First-principles data

* LiAlH4 (LAH) (P-43m, no. 215), (110) surface, 5.7 Å thick: AM05 EA 2.3 eV
* moncheite (platinum ditelluride), (11-20) surface, 4.1 Å thick: LDA avg. NN distance r_NN 2.522 Å, separation of the film's two opposite outermost atomic planes 1.833 Å, minimum distance between any two atoms 2.522 Å
* Ta3NbO10 (Pm, no. 6), neutral O vacancy (V_{O}) (site 7 of 10), 28 atoms per supercell: HSE06@PBE calculated widest band gap in the vicinity of the Fermi level 3.557 eV, calculated energy of the lowest unoccupied state relative to the highest occupied state 1.367 eV
* Pd3Ga7 (Im-3m, no. 229), neutral Ga vacancy (V_{Ga}) (4-fold site), 40 atoms per supercell: PBEsol electronic density of states near the Fermi level (within about 0.4 eV) 0.305 states/eV per atom
* Ti2PtZn (P4mm, no. 99): MACE-MPA-0 (machine-learned potential) formation energy -0.5 eV/atom
* MoTe2 (molybdenum(IV) telluride) (P21/m, no. 11), two-dimensional crystal, 1 ML: PBE (remark: doubtful) electronic density of states near the Fermi level (within about 0.2 eV) 0.250 states/eV per atom
* PbWS4 (I41/a), (001) surface, 15.5 Å film: r2SCAN ionisation energy 6.3 eV
* HfNiSi (I-4m2, no. 119), neutral Si vacancy (V_{Si}), biaxial ε_∥ = -0.75%, (001) plane in the ordered lattice's basis, cell size 24 atoms, μ_i at pure-element values: PBE+rVV10L (remark: doubtful: it includes the strain energy of another functional's geometry) energy of formation 4.4 eV
* InAs, (110) film, about 13 Å thick: HSE06@PBE calculated band gap 0.9 eV
* Na2Be2O3 (P21/c): r2SCAN minimum distance between any two atoms 1.603 Å
* PtAs2 (platinum diarsenide) (P-3m1, no. 164), (10-11) surface, 15.7 Å thick: PBE surface formation energy 0.5 J m⁻²
* Cd2AsPSe6 (R3, no. 146), two-dimensional crystal, layer count 2: HSE06@PBE calculated lowest direct bandgap 1.845 eV
* MnBi2Te4 (R-3m, no. 166), two-dimensional crystal, 1 ML: revTPSS ionisation energy 4.8 eV
* InGaSeTe (Cm, no. 8), two-dimensional crystal, 1 ML: HSE06@PBE calculated lowest direct bandgap 1.810 eV
* GeSiO4 (P21), neutral Ge-on-Si antisite, 24-atom cell: HSEsol calculated widest band gap in the vicinity of the Fermi level 5.791 eV, calculated energy of the lowest unoccupied state relative to the highest occupied state 5.791 eV
* TaSnSe4 (P-3m1, no. 164), neutral antisite Se on the Sn sublattice (Se_{Sn}), 24 atoms per supercell: PBE+D3(BJ) electronic density of states near the Fermi level (within about 0.4 eV) 0.316 states/eV per atom
* Zn3CdTe2Se2 (Fmm2, no. 42): PET-MAD-S 1.6 (machine-learned potential) mean atomic volume 27 Å3/atom
* CuSnO2 (P4mm), sheet, 3 layers: r²SCAN+D3(BJ) electronic density of states near the Fermi level (within about 0.2 eV) 0.235 states/eV per atom
* GaInAsSb (P3m1, no. 156), neutral Ga vacancy (V_{Ga}) (next to 4 As), 36 atoms per supercell: PBE (remark: doubtful: the moment doesn't fit the electron count, so bands are partly filled on this k-mesh) net spin magnetic moment per cell 0.778 μB, maximum spin magnetic moment on a single atom 0.092 μB
* Sc2InN3, thin (001)-oriented layer, approximately 10 Å thick, {110} in cubic notation: HSE06 EA 2.6 eV
* Ga7AlN8 (Cm, no. 8), P incorporated on the N sublattice (P_{N}) (site 2 of 6), sublattice concentration 1/24: r2SCAN calculated widest band gap in the vicinity of the Fermi level 2.380 eV, calculated energy of the lowest unoccupied state relative to the highest occupied state 2.380 eV
* Mg3P2 (trimagnesium diphosphide) (Pn-3m, no. 224), (111) surface, 10.4 Å thick: PBE ionisation energy 4.3 eV
* Ge7Si3 (R3m, no. 160), neutral Si vacancy (V_{Si}) (site 1 of 3), 30 atoms per supercell: r2SCAN calculated energy of the lowest unoccupied state relative to the highest occupied state 0.000 eV
* TaNbV2O10 (P1, no. 1): PBE (remark: doubtful) directionally averaged hole effective mass (harmonic mean) 2.168 m_e
* AlIn3Sb2Bi2 (Fmm2, no. 42), two-dimensional crystal, 1 ML: PET-OMat-S (machine-learned potential) (remark: doubtful: it includes the strain energy of another functional's geometry) formation energy 0.1 eV/atom
* TiMoN2 (P-6m2, no. 187), O incorporated on the N sublattice (O_{N}), sublattice concentration 1/18: r2SCAN (remark: doubtful: it includes the strain energy of another functional's geometry) substitution energy -1.1 eV
* SnGeTe2 (Cm), (010) surface, 6.4 Å film: revPBE EA 3.9 eV
* InAlN2 (R3m), neutral Al-on-In antisite, 28-atom cell, from the pure elements: PET-OMat-S (machine-learned potential) energy of formation -3.2 eV
* cubic gallium(III) phosphide: PBE+D3 mean atomic volume 21 Å3/atom [lab value: volume = 20.24 Å³/atom (diffraction)]
* CdHgZnSe3 (P3m1): PBE mean atomic volume 28 Å3/atom
* (11-20)-oriented MgZnO2 surface (P3m1, no. 156), 8.2 Å thick: HSE06 calculated band gap 3.8 eV [lab value: Mg0.5Zn0.5O (alloy): band gap = 4.5 eV (film)]
* K4Ta3NbS12 (R3m, no. 160): PBEsol formation energy -1.0 eV/atom